Simulation summary

Ag2In2Zr2Te3Se3 (space group Pm) was studied in PET-MAD-S 1.6 (machine-learned potential), where its V/N equals 28.2 Å3/atom.

rhombohedral InAlS3 (space group R3m) (+0.75% biaxial strain parallel to (0001)) was studied in r2SCAN+D3(BJ), where its V/N equals 21.9 Å3/atom.

trigonal Mn6N (space group P-31m) (-1.6% biaxial strain parallel to (0001)) was studied in DFT-HSE06, where its V/N equals 9.3 Å3/atom.

Within PET-MAD-S 1.6 (machine-learned potential), trigonal In3P2As (space group P-3m1) (+1% [0001] uniaxial strain) is found to have a V/N of 21.6 Å3/atom.

tetragonal K3VO4 (space group I-42m) (-1% biaxial strain parallel to (001)) was studied in DFT-PBEsol, where its V/N equals 19.7 Å3/atom. As measured, unstrained K3VO4 (I-42m) has a volume of 17.82 Å³/atom (diffraction).

CaYCu2Ga4 (space group Amm2) was studied in r2SCAN+SOC, where its V/N equals 17.7 Å3/atom.

Within DFT-HSE06, Mn2AlB2 MAB phase (space group Cmmm) (-1% uniaxial strain along [100]) is found to have a V/N of 8.7 Å3/atom. Experimentally, unstrained Mn2AlB2 (Cmmm) has a volume of 9.35 Å³/atom (diffraction).

Within DFT-PBEsol, hexagonal Mg3BAsO3 (space group P63/mmc) is found to have a V/N of 13.5 Å3/atom.